| formula | symmetry | case | method | remark | result | measured |
|---|---|---|---|---|---|---|
| Sr2BiI | Imma | - | WC | doubtful: it includes the strain energy of another functional's geometry | ΔE vs. R-3m order 26.77 meV atom⁻¹ | - |
| LaNi4Co | Cmmm | - | SOGGA | - | calculated band gap 0.00 eV | - |
| Rh2ZnPdBi8 | Pmmm | - | HSE06 hybrid DFT | doubtful: it includes the strain energy of another functional's geometry | ΔE vs. I4/mmm order 4.794 meV atom⁻¹ | - |
| Ba2NiAg3Si2 | P3m1 | at 6 GPa | r2SCAN+SOC | - | near-Fermi-level density of states (DOS, window half-width ≈ 0.2 eV) 0.401 states/eV per atom | - |
| Rh2AlInO8 | P-1 | - | DFT (PBEsol) | - | calculated band gap 0.00 eV | - |
| GaAl3N4 | C2/m | - | TASK | doubtful | reciprocal of the direction-averaged inverse hole effective mass 0.793 m0 | - |
| Ti4AlN3 | P63/mmc | +3% biaxial strain in the (10-10) plane, other dimensions held | r2SCAN meta-GGA | - | average nearest-neighbor distance 2.203 Å; shortest center-to-vertex distance in the N coordination polyhedron 2.076 Å; maximum first-shell N–neighbour separation r_max 2.176 Å | - |
| VSn2S2Se4 | C2/m | same cell size and shape as TaSn2S2Se4 | r2SCAN+rVV10 | - | near-Fermi-level density of states (DOS, window half-width ≈ 0.2 eV) 0.454 states/eV per atom; spin polarisation near the Fermi level 74.93 %; maximum site-projected spin moment 1.464 μB | - |
| Ni3In | Pm-3m | - | DFT-LDA | - | V/N 12.2 Å^3/atom | - |
| VAg3 | P6_3/mmc | - | SevenNet-0 (machine-learned potential) | - | minimum optical phonon frequency ω_min at the Γ point (imaginary modes negative) 76.02 1/cm | - |
| Al5PAs3Sb | Imm2 | same cell size and shape as Ga5PAs3Sb | rev-vdW-DF2 | doubtful | reciprocal of the direction-averaged inverse hole effective mass 0.403 m0 | - |
| BaCaPb | Pnma | -1.5% (100) biaxial strain, out-of-plane dimension fixed | SevenNet-l3i5+D3(BJ) (machine-learned potential) | - | E(ε) − E(0) 3.527 meV atom⁻¹; average in-plane stress (σ_xx + σ_yy)/2 (tensile > 0) -1.020 GPa | - |
| Ni3PdPt4Ga4 | Cm | - | SOGGA | doubtful: it includes the strain energy of another functional's geometry | formation energy from the elements -0.44 eV/atom | - |
| Ta2Co3NiSi6 | R3m | 6 GPa | vdW-DF-C09 | - | near-Fermi-level density of states (DOS, window half-width ≈ 0.4 eV) 0.346 states/eV per atom | - |
| tetracobalt nitride (Co4N) | Pm-3m | - | DFT (PBEsol) | - | stiffness matrix element C44 88.49 GPa; maximum site-projected spin moment 1.899 μB; ν_H 0.308; polycrystalline longitudinal sound velocity 6.916 km/s; transverse wave speed c_T in a polycrystalline solid 3.644 km/s; Debye temperature (elastic) 565.4 K | Co4N (Pm-3m): ordered moment 1.43 μB (film, for Co, 300 K, XMCD) |
| Ag2Ta2Se5S | Cm | ε_[010] = +2%, uniaxial | r2SCAN meta-GGA | - | maximum first-shell S–neighbour separation r_max 2.690 Å; average transverse strain -0.420 % | - |